Computed values

EAM (force field) run on tetragonal AgCoTi4 (P4/mmm, #123) (remark: doubtful: it relaxed to a cell whose proportions differ from the given one's by over 8%) finished: average volume per atom = 16.6 Å^3/atom
DFT-r2SCAN run on monoclinic BiVO5 (C2/c, #15), under biaxial strain of +1.5% in the (001) plane finished: average volume per atom = 16.1 Å^3/atom
r2SCAN-L run on hexagonal Ta3CdB8 (P6/mmm, #191) (remark: doubtful: it relaxed to a cell whose proportions differ from the given one's by over 8%) finished: average volume per atom = 10.6 Å^3/atom
PET-OMat-S (machine-learned potential) run on rhombohedral CoPtO2 (R-3m, #166), under biaxial strain of +1.5% in the (10-10) plane finished: average volume per atom = 10.7 Å^3/atom
SOGGA11 run on cubic FeSc3O (Pm-3m, #221), under biaxial strain of -0.5% in the (111) plane finished: average volume per atom = 16.8 Å^3/atom
PET-OMAD-S (machine-learned potential) run on tetragonal Al5ZrTi2 (I4/mmm, #139) finished: average volume per atom = 16.4 Å^3/atom
DFT-r2SCAN run on Ag2Al (Cmcm) finished: average volume per atom = 16.4 Å^3/atom
DFT-PBEsol run on fluorite calcium fluoride finished: average volume per atom = 13.3 Å^3/atom [measured: volume = 13.58 Å³/atom (diffraction)]
CHGNet 0.3.0 (machine-learned potential) run on hexagonal germanium carbide (P-6m2, #187), under biaxial strain of -3% in the (0001) plane finished: average volume per atom = 12.2 Å^3/atom
DFT-PBEsol run on tetragonal Co2RhTi3 (P4/mmm, #123) finished: average volume per atom = 13.3 Å^3/atom
DFT (LDA) run on Sr2AsCl (R-3m) finished: average volume per atom = 28.8 Å^3/atom
DFT-HSE06 run on rhombohedral Ni2PtSi4 (R-3m, #166), at a pressure of 6 GPa finished: average volume per atom = 13.1 Å^3/atom
DFT-PBEsol run on trigonal Er2CaS3 (P-3m1, #164) finished: average volume per atom = 21.1 Å^3/atom
DFT-HSE06 run on monoclinic In3AuBa2 (Cm, #8), under biaxial strain of -3% in the (001) plane finished: average volume per atom = 30.1 Å^3/atom
DFT-PBEsol run on orthorhombic RhLa2Ge (Amm2, #38) finished: average volume per atom = 24.3 Å^3/atom
vdW-DF-cx run on Hf3Si2 (P4/mbm), -1% biaxial strain in the (001) plane finished: average volume per atom = 17.5 Å^3/atom
DFT-r2SCAN run on monoclinic Ga3AlLa2Ca2Si4 (Cm, #8) finished: average volume per atom = 22.3 Å^3/atom
r2SCAN+SOC run on monoclinic SnPb3S4 (C2/m, #12), under biaxial strain of -1.5% in the (001) plane finished: average volume per atom = 25.5 Å^3/atom
DFT-r2SCAN run on MgZnTe2 (P-31m) finished: average volume per atom = 25.1 Å^3/atom
DFT-r2SCAN run on orthorhombic SnHf2 (Cmmm, #65), under biaxial strain of +1% in the (100) plane finished: average volume per atom = 21.7 Å^3/atom
PET-OMAD-S (machine-learned potential) run on cubic Zr3YN4 (Pm-3m, #221) finished: average volume per atom = 12.3 Å^3/atom
DFT-HSE06 run on monoclinic Sn2SiC (Cm, #8) finished: average volume per atom = 21.3 Å^3/atom
HISS run on tetragonal iron disilicide (P4/mmm, #123), under biaxial strain of -0.8% in the (001) plane finished: average volume per atom = 11.6 Å^3/atom [measured: unstrained FeSi2 (P4/mmm): volume = 12.88 Å³/atom (diffraction)]
DFT (LDA) run on monoclinic ZnCd3S3Te (Pm, #6), under biaxial strain of +1% in the (010) plane finished: average volume per atom = 25.3 Å^3/atom